Calculated properties

Formula, Space group, Case, lab value, Functional, Volume [Å³/atom]
In3VO4, #44, -, -, DFT (PBEsol), 17.9
MgC2, #136, under biaxial strain of +1.6% in the (001) plane, -, DFT-LDA, 12.5
Rb2PbCd2Se4, #12, at p = 6 GPa, -, DFT (PBEsol), 26.0
gray Se, -, -, volume = 26.10 Å³/atom (diffraction), HSE06+D3, 29.6
cubic Laves phase ZrCr2, -, under biaxial strain of +1.5% in the (111) plane, unstrained ZrCr2 (Fd-3m): volume = 15.65 Å³/atom (diffraction), DFT (PBEsol), 14.8
KReBr6, R-3, -2% biaxial strain in the (0001) plane, -, DFT (r2SCAN), 32.6
Ni2B, I4/mcm, +1% uniaxial strain along [001], unstrained Ni2B (I4/mcm): volume = 8.82 Å³/atom (diffraction), mBEEF, 8.5
LaMnSbO6, #149, at p = 3 GPa, -, PET-OMat-S (machine-learned potential), 13.3